First-principles data

We ran GGA-PBEsol on the (110) surface of PtAl in P4/mmm (18.1 Å film) and found that its average nearest-neighbor distance is 2.623 angstrom, its extent of the slab's atomic coordinates along the surface normal is 15.81 angstrom and its minimum distance between any two atoms is 2.532 angstrom.
We ran LAK on CdSnO$_3$ in C2/m (remark: doubtful) and found that its reciprocal of the direction-averaged inverse hole effective mass is 1.629 mₑ.
When ZrTiO$_4$ (1 0 0) in I-4m2 (7.8 Å film) is calculated with HSE03, the computed band-gap energy is 4.21 eV. In the lab, bulk ZrTiO4 (alloy, Pbcn) shows a band gap of 3.65 eV (diffuse reflectance at room temperature).
When Cs$_2$Zn$_2$B$_2$As$_3$PO$_{16}$ in P1 is calculated with MACE-MPA-0 (machine-learned potential), the E$_f$ is -1.95 eV atom⁻¹.
We ran HSE06 on a neutral As$_{B}$ center in B$_2$SbAs in P-4m2 (32-atom cell) (remark: doubtful) and found that its computed widest gap in the density of states around E$_F$ is 0.325 eV.
When Fe$_3$Ge (1 1 1) in Pm-3m (4.2 Å film) is calculated with r²SCAN, the electronic density of states near the Fermi level (within about 0.2 eV) is 1.176 states/eV per atom, the spin polarization near E$_F$ is -56.35 % and the max. atomic spin moment m$_s$ is 2.849 μ_B.
We ran SevenNet-0 (machine-learned potential) on a Sb$_{Te}$ center (next to 1 Hg and 3 Zn) in HgZnTe$_2$ in P3m1 (1 in 18) and found that its energy of substitution is 0.65 eV.
When the (100) surface of YSc2InN4 in I-4m2 (9.3 Å film) is calculated with LDA (remark: doubtful: it includes the strain energy of another functional's geometry), the surface formation energy is 1.27 J/m2.
We ran LDA on a P$_{Se}$ center in HfSn$_2$S$_5$Se in P3m1 (1 in 4) (remark: doubtful: it includes the strain energy of another functional's geometry) and found that its energy of substitution is 1.66 eV.
When the (001) surface of GeSiO4 in C2 (12.7 Å film) is calculated with r²SCAN, the surface formation energy is 1.39 J/m2.
We ran GGA-PBE on Sr$_4$MoWCr$_2$O$_{12}$ in I4/mmm (remark: not the ground state; doubtful: it includes the strain energy of another functional's geometry) and found that its E$_f$ is -2.65 eV atom⁻¹.
We ran GGA-PBEsol on the (100) surface of Hf4CP4 in I4/mmm (4.5 Å film) and found that its average nearest-neighbor distance is 2.352 angstrom, its extent of the slab's atomic coordinates along the surface normal is 2.822 angstrom and its minimum distance between any two atoms is 1.996 angstrom.